Calculated properties

GGA-PBEsol gives ZnAlGaSe4 [I-4, tetragonal] a bulk modulus B0 of 42 GPa. GGA-PBEsol predicts that zinc-blende InP has a bulk modulus B0 of 66 GPa. In the lab, it shows a bulk modulus of 71 GPa (from measured elastic constants). PET-MAD-S 1.6 (machine-learned potential) gives ordered Sr0.25Ca0.75Mg2 [P3m1, trigonal] a bulk modulus B0 of 28 GPa. GGA-PBEsol gives Ba5Ta2Nb2O15 [P-3m1] a bulk modulus B0 of 125 GPa. PET-OMAD-S (machine-learned potential) gives ordered Zn0.75Cd0.25P2 [C222, orthorhombic] a bulk modulus B0 of 58 GPa. MACE-MPA-0 (machine-learned potential) predicts that Na2TaNbO6 [R3, rhombohedral] has a bulk modulus B0 of 111 GPa. MACE-MPA-0 (machine-learned potential) gives Ta2NbMoCo12 [Imm2] a bulk modulus B0 of 233 GPa. MACE-MPA-0 (machine-learned potential) gives Li2GaAlO4 [C2/m, monoclinic] a bulk modulus B0 of 145 GPa. PET-OMAD-S (machine-learned potential) predicts that SrAg2Hg [Cmcm, orthorhombic] has a bulk modulus B0 of 53 GPa. SevenNet-l3i5 (machine-learned potential) predicts that ScAl2InO6 [R3] has a bulk modulus B0 of 174 GPa. PET-OMat-S+D3(BJ) (machine-learned potential) gives Mg2ZnCl6 [C2/m, monoclinic] a bulk modulus B0 of 26 GPa. GFN1-xTB (tight binding) predicts that Al2AsP [P-4m2] has a bulk modulus B0 of 69 GPa.